compound & symmetry & case & functional & remark & result & experiment \\
\hline
RhNb & No. 123 & - & HSE & without LO-TO splitting & maximum zone-center phonon frequency (no LO-TO splitting) 224 cm-1 & - \\
BiHfZn & No. 129 & - & GGA-PBEsol & without LO-TO splitting & maximum zone-center phonon frequency (no LO-TO splitting) 176 cm-1 & - \\
hcp Cd & No. 194 & at 6 GPa & GGA-PBEsol & - & calculated E$_{gap}$ 0.00 eV & Cd (P63/mmc) at ambient pressure: band gap = 0 eV (a metal, no gap) \\
BaSrCu2As2 & P-3m1 & - & GGA-PBEsol & - & stiffness matrix element C33 85.65 GPa; stiffness matrix element C44 37.77 GPa; Poisson's ratio (Voigt–Reuss–Hill average) 0.233; longitudinal sound velocity v$_{l}$ (polycrystalline) 4.375 km/s; S-wave velocity of the polycrystalline material 2.581 km/s; θ$_{D}$ from the mean sound velocity 299.9 K & - \\
AgAuScY & No. 216 & - & r²SCAN & - & calculated E$_{gap}$ 0.00 eV & - \\
IrRh2 & I4/mmm & - & PET-OMat-S (machine-learned potential) & - & average volume per atom 14.2 Å³/atom & - \\
Ta$_{2}$O$_{5}$ & No. 59 & +1.6% biaxial strain in the (100) plane & r²SCAN & - & ε$_{⊥}$ (normal to the (100) plane) -1.205 % & - \\
zinc-blende MgSe & F-43m & +2.25% biaxial strain in the (111) plane & PBEsol+D3 & - & average volume per atom 26.6 Å³/atom & - \\